Q: What does DFT-r2SCAN give for the 197Au Mössbauer spectrum of Ti2AuGa3 (Imm2)?
A: The Mössbauer quadrupole splitting of gold is 0.71 mm/s, the principal EFG component Vzz at the Au site is 6.68 ×10²¹ V/m² and the quadrupole asymmetry parameter for gold is 0.23.

Task: estimate the r2SCAN + spin-orbit coupling result for Fe7Ni3 (C2/m).
Answer: magnetocrystalline anisotropy constant 0.63 MJ/m³, magnetocrystalline anisotropy energy 0.046 meV per magnetic atom, anisotropy field Ba 0.72 T, magnetic hardness parameter √(K/(μ₀M_s²)) 0.40 and BH_max limit 858 kJ/m³

Task: estimate the DFT-r2SCAN result for Ba2AcIrO6 (C2/m).
Answer: principal EFG component Vzz at the Ir site 25.6 ×10²¹ V/m², quadrupole asymmetry parameter for iridium 0.03, unsigned quadrupole coupling constant (QCC) of Ir 505 MHz and position of the highest-frequency peak in the iridium NQR spectrum 253 MHz

Task: estimate the DFT-r2SCAN result for Ba2Au2In (P4/mbm).
Answer: quadrupole asymmetry parameter for barium 0.13, principal EFG component Vzz at the Au site 26.4 ×10²¹ V/m² and quadrupole asymmetry parameter for gold 0.39

Task: estimate the DFT-r2SCAN result for IrSbS (Pca2_1).
Answer: principal EFG component Vzz at the Ir site -6.85 ×10²¹ V/m², quadrupole asymmetry parameter for iridium 0.51, unsigned quadrupole coupling constant (QCC) of Ir 135 MHz and position of the highest-frequency peak in the iridium NQR spectrum 70.4 MHz

Task: estimate the DFT-r2SCAN result for the 193Ir Mössbauer spectrum of CaRuIrP2 (P3221).
Answer: Mössbauer quadrupole splitting of iridium 1.10 mm/s, principal EFG component Vzz at the Ir site 7.11 ×10²¹ V/m² and quadrupole asymmetry parameter for iridium 0.12

Task: estimate the DFT-r2SCAN result for CdRh2O4 (Fd-3m).
Answer: hole effective mass including the polaron correction 4.1 m_e

Task: estimate the DFT-r2SCAN result for La2VN3 (C2/c).
Answer: net magnetization 0.00 μ_B/atom

Task: estimate the r2SCAN+rVV10 result for BaAg2GeTe3Se (P1).
Answer: u_rms(Ge) along a at 298 K 0.122 angstrom, u_rms(Ge) along b at 298 K 0.116 angstrom, rms thermal displacement of Ge atoms parallel to c at 298 K 0.123 angstrom, u_rms(Te) along a at 298 K 0.137 angstrom, u_rms(Te) along b at 298 K 0.137 angstrom and rms thermal displacement of Te atoms parallel to c at 298 K 0.134 angstrom

Task: estimate the DFT-r2SCAN result for CoNi (C2/m).
Answer: universal anisotropy index A^U 0.65

Q: What does r2SCAN+U+rVV10 shifted to the HSE06 gap give for RbFe2PdCl8 (C2/m)?
A: The direct absorption coefficient at 589 nm is 14 per μm.

Task: estimate the r2SCAN + spin-orbit coupling result for Cr4GaGeC2 (P-6m2).
Answer: orbital magnetic moment of germanium with spins along c 0.004 μ_B and orbital moment of Ge for a-axis magnetisation 0.000 μ_B

Q: What does DFT-r2SCAN give for RaIrF6 (R-3m)?
A: The theoretical Eg (with SOC) is 0.81 eV.

Q: What does DFT-r2SCAN give for CaLaPt2Ga2 (P-3m1)?
A: The principal EFG component Vzz at the Pt site is 33.5 ×10²¹ V/m² and the quadrupole asymmetry parameter for platinum is 0.00.

Q: What does DFT-r2SCAN give for K2Li2NpS4 (C2/m)?
A: The principal EFG component Vzz at the K site is -0.66 ×10²¹ V/m², the quadrupole asymmetry parameter for potassium is 0.22, the unsigned quadrupole coupling constant (QCC) of K is 0.961 MHz, the position of the highest-frequency peak in the potassium NQR spectrum is 0.484 MHz, the principal EFG component Vzz at the Li site is -0.039 ×10²¹ V/m² and the quadrupole asymmetry parameter for lithium is 0.42.

Q: What does HSE06 + spin-orbit coupling give for holes in monoclinic BaSi2O5 (remark: The holes are so heavy that they may hop rather than move in bands, which the calculation assumes)?
A: The thermoelectric power (TEP) at 300 K with doping of 1e+21 per cubic centimetre is 109 μV/K.

Q: What does r2SCAN with HSE06 band edges give for manganese incorporated on the platinum sublattice (MnPt) in Bi2Pt2O7 pyrochlore (remark: further charges may be stable)?
A: The (0/-1) thermodynamic transition level above the valence band edge is 1.19 eV, the (0/-1) thermodynamic transition level below the conduction band edge is 0.90 eV, the (-1/-2) thermodynamic transition level above the valence band edge is 1.44 eV and the (-1/-2) thermodynamic transition level below the conduction band edge is 0.65 eV.

Q: What does r2SCAN + spin-orbit coupling give for Ti2V2Ga (C2/m)?
A: The Ti orbital magnetic moment (spin quantization axis along [1 0 −0.08]) is -0.009 μ_B and the V orbital magnetic moment (spin quantization axis along [1 0 −0.08]) is -0.014 μ_B.

Task: estimate the DFT-r2SCAN result for Ag2AuIn (I4/mmm).
Answer: principal EFG component Vzz at the Ag site 0.20 ×10²¹ V/m², principal EFG component Vzz at the Au site -10.3 ×10²¹ V/m², quadrupole asymmetry parameter for gold 0.02, unsigned quadrupole coupling constant (QCC) of Au 136 MHz and position of the highest-frequency peak in the gold NQR spectrum 67.9 MHz

Task: estimate the DFT-r2SCAN result for Ti2IrAu (P4/mmm).
Answer: unsigned quadrupole coupling constant (QCC) of Ir 48.3 MHz, position of the highest-frequency peak in the iridium NQR spectrum 24.2 MHz, principal EFG component Vzz at the Au site -2.55 ×10²¹ V/m², quadrupole asymmetry parameter for gold 0.00, unsigned quadrupole coupling constant (QCC) of Au 33.7 MHz and position of the highest-frequency peak in the gold NQR spectrum 16.9 MHz

Q: What does DFT-r2SCAN give for the Mössbauer signal from 197Au nuclei in HfTiNbAu (P4mm)?
A: The Mössbauer quadrupole splitting of gold is -3.00 mm/s, the principal EFG component Vzz at the Au site is -28.3 ×10²¹ V/m² and the quadrupole asymmetry parameter for gold is 0.00.

Task: estimate the DFT-r2SCAN result for BaLaRh4 (F-43m).
Answer: E above hull 21 meV/atom

Task: estimate the r2SCAN shifted to the HSE06 gap result for Li5OsO6 (C2/m).
Answer: direct absorption coefficient at 589 nm 11 per μm

Q: What does r2SCAN+rVV10 give for AuSbI4 (C2/c)?
A: The principal EFG component Vzz at the Au site is -38.1 ×10²¹ V/m², the quadrupole asymmetry parameter for gold is 0.05, the unsigned quadrupole coupling constant (QCC) of Au is 504 MHz and the position of the highest-frequency peak in the gold NQR spectrum is 252 MHz.

Q: What does DFT-r2SCAN give for Ba2Au3ZnGa4 (P-4m2) (remark: metallic, and in good metals electrons carry most of the heat)?
A: The ratio of bulk to shear moduli (K/G) is 3.72, the longitudinal speed of sound is 3.16 km/s, the shear wave velocity is 1.41 km/s, the mean acoustic wave velocity is 1.59 km/s, the Debye temperature is 167 K and the glass limit of κ_lat is 0.42 W m⁻¹ K⁻¹.

Task: estimate the DFT-r2SCAN result for ZrTiN (C2/m).
Answer: ratio of bulk to shear moduli (K/G) 1.99

Task: estimate the LAK result for LiF.
Answer: shear modulus of a randomly oriented polycrystal 56.6 GPa, orientation-averaged Young's modulus 137 GPa, Poisson's ratio (polycrystalline average) 0.208, elastic modulus C11 137 GPa, elastic modulus C12 48.8 GPa and elastic modulus C13 48.8 GPa
In experiments on it, the shear modulus is 45.8 GPa (single crystal, geometric mean [C44(C11-C12)/2]^1/2 from single-crystal stiffnesses), the Young's modulus is 113 GPa (polycrystal, 298 K), the Poisson's ratio is 0.225, the C11 is 111.2 GPa (single crystal, 300 K) and the C12 is 42.6 GPa (single crystal, 293 K, ultrasonic).

Task: estimate the r2SCAN+rVV10 with HSE06 band edges result for MoSi2N4 on PtSe2 (remark: this method failed a lab check: barrier for holes).
Answer: VBM of PtSe2 relative to MoSi2N4 0.180 eV

Task: estimate the DFT-r2SCAN result for CaPtGe2Si (I4mm).
Answer: principal EFG component Vzz at the Pt site -12.1 ×10²¹ V/m² and quadrupole asymmetry parameter for platinum 0.00

Task: estimate the DFT-r2SCAN result for Hf2VFe5B2 (P4/mbm).
Answer: universal anisotropy index A^U 0.05

Task: estimate the DFT-HSE06 result for KNaBiCl6 (P312).
Answer: theoretical minimum direct band gap 0.94 eV and theoretical Eg (with SOC) 0.87 eV

Q: What does DFT-r2SCAN give for Mg2IrGa6 (P-3m1)?
A: The principal EFG component Vzz at the Ir site is -12.6 ×10²¹ V/m² and the quadrupole asymmetry parameter for iridium is 0.00.